Crystal  Space group  Case  Method  Remark  ΔHf [eV atom⁻¹]  lab value
platinum palladium silicide Pt₃PdSi₄  Pm, no. 6  -  DFT-PBE  doubtful: it includes the strain energy of another functional's geometry  -0.6  -
SrCu₄CTe  R3m, no. 160  -  PET-MAD-S 1.6 (machine-learned potential)  -  0.1  -
Co₂Pd₂GeSi₃  Pm, no. 6  -  DFT-PBEsol  -  -0.6  -
tantalum vanadium oxide TaV₂O₆  P4₂nm, no. 102  -  PBE+U  -  -2.9  -
TlGaSSe  P-3m1, no. 164  -  PET-MAD-S 1.6 (machine-learned potential)  doubtful: it includes the strain energy of another functional's geometry  -0.4  -
scandium yttrium nitride ScYN₂  P4/mmm, no. 123  -  DFT-r2SCAN  -  -2.0  -
magnesium cadmium tin phosphide MgCdSn₂P₄  I-4, no. 82  -  PET-OMat-S+D3(BJ) (machine-learned potential)  -  -0.2  -
AlP2N3  Fmm2  -  DFT (LDA)  doubtful: it includes the strain energy of another functional's geometry  0.0  -
VTe2  -  sheet  DFT-PBE  -  -0.3  -
lead tungsten rhenium oxide Pb₂WReO₆  Fm-3m, no. 225  -  DFT-PBE  doubtful: it includes the strain energy of another functional's geometry  -1.3  -
tantalum niobium carbide TaNb₂C₃  Cm, no. 8  -  DFT-PBEsol  -  -0.6  -
cubic PbZrO₃  -  relaxed from Pm-3m  DFT-r2SCAN  doubtful: it includes the strain energy of another functional's geometry  -2.7  -
InB₃N₄  Imm2, no. 44  -  PET-MAD-S 1.6 (machine-learned potential)  doubtful: it includes the strain energy of another functional's geometry  -0.5  -
SnGeO₂  Imma, no. 74  -  SCAN  doubtful: it includes the strain energy of another functional's geometry  -1.3  -
WSiC2  P3m1  P3m1 order with 12% unlike pairs  DFT-PBE  doubtful: it includes the strain energy of another functional's geometry  0.2  -
Al₂TeSe  -  2D sheet  DFT (LDA)  -  -0.5  -
Au-In-Sn compound Au₆InSn  P4/mmm, no. 123  -  MACE-MPA-0 (machine-learned potential)  -  -0.1  -
scandium yttrium nitride Sc₂YN₃  P-3m1, no. 164  -  DFT-PBE  doubtful: it includes the strain energy of another functional's geometry  -1.8  -
hafnium niobium nitride HfNbN₂  P-6m2, no. 187  -  DFT-PBE  -  -1.4  -
InGaAsSb  Pm, no. 6  -  DFT-PBE  -  -0.2  -
MgGeO₃ ilmenite  -  -  DFT-PBEsol  -  -2.3  MgGeO3 (phase not stated): formation enthalpy -1208.3 kJ/mol, or -2.5046 eV/atom (298 K)
Co₂Ti₂NiCuAl₆  Pmm2, no. 25  -  DFT-r2SCAN  doubtful: it includes the strain energy of another functional's geometry  -0.3  -
PbGeS₄  Cmmm, no. 65  -  DFT-r2SCAN  doubtful: it includes the strain energy of another functional's geometry  0.0  -
magnesium zinc titanium oxide MgZnTi₂O₆  R3, no. 146  -  DFT-PBE  -  -2.7  -
PtBi  Pm-3m  -  MACE-MPA-0 (machine-learned potential)  -  0.0  -
In₂SeS  Cm, no. 8  Cm configuration, 50% heteroatomic pairs  PET-OMat-S (machine-learned potential)  doubtful: it includes the strain energy of another functional's geometry  -0.5  -
niobium platinum selenide NbPtSe₄  P2/m, no. 10  -  PBE+D3(BJ)  -  -0.4  -
indium gallium selenide InGa₃Se₄  P3m1, no. 156  -  PBE+D3  doubtful: it includes the strain energy of another functional's geometry  -0.6  -
Fe-Co compound Fe₂Co  I4/mmm, no. 139  -  DFT-PBEsol  not the ground state  0.1  -
MoSi₄C₅  P3m1, no. 156  -  WC  doubtful: it includes the strain energy of another functional's geometry  0.0  -
lithium niobium oxide LiNbO₃  P4mm, no. 99  -  DFT-PBE  -  -2.5  LiNbO3 (rhombohedral, R3c): formation enthalpy -1342 kJ/mol (powder, 298 K, oxide melt solution calorimetry with thermochemical cycle)
Ge₂Sb₄Se₃Te₅  R3m, no. 160  -  rev-vdW-DF2  -  -0.2  -